First-principles data

SCAN gives Fe₂OF₃ in Cmcm, No. 63 (biaxially strained by +1% in the (001) plane) (remark: not the ground state; doubtful) a density of states within about 0.4 eV of the Fermi energy of 0.432 states/eV per atom and an electron spin polarization in an energy window around EF of -99.97 %. MACE-MPA-0 (machine-learned potential) predicts that CdSnS₂ in P4/mmm, No. 123 has a Voigt–Reuss–Hill shear modulus of 21.59 GPa, an aggregate Young's modulus Y (VRH) of 57.37 GPa, a single-crystal elastic constant C11 of 84.01 GPa, a single-crystal elastic constant C12 of 51.30 GPa, a single-crystal elastic constant C13 of 35.19 GPa and a single-crystal elastic constant C33 of 90.29 GPa. PET-OMat-S (machine-learned potential) predicts that ordered TiTa₀.₅Nb₀.₅B₄ in Pmmm, No. 47 (biaxially strained by -1.5% in the (100) plane) has a V/N of 8.7 Å^3/atom. MACE-MPA-0 (machine-learned potential) gives WN in P6₃mc, No. 186 a bulk modulus B of 223 GPa. In experiments on WN (P-6m2), the bulk modulus is 383 GPa.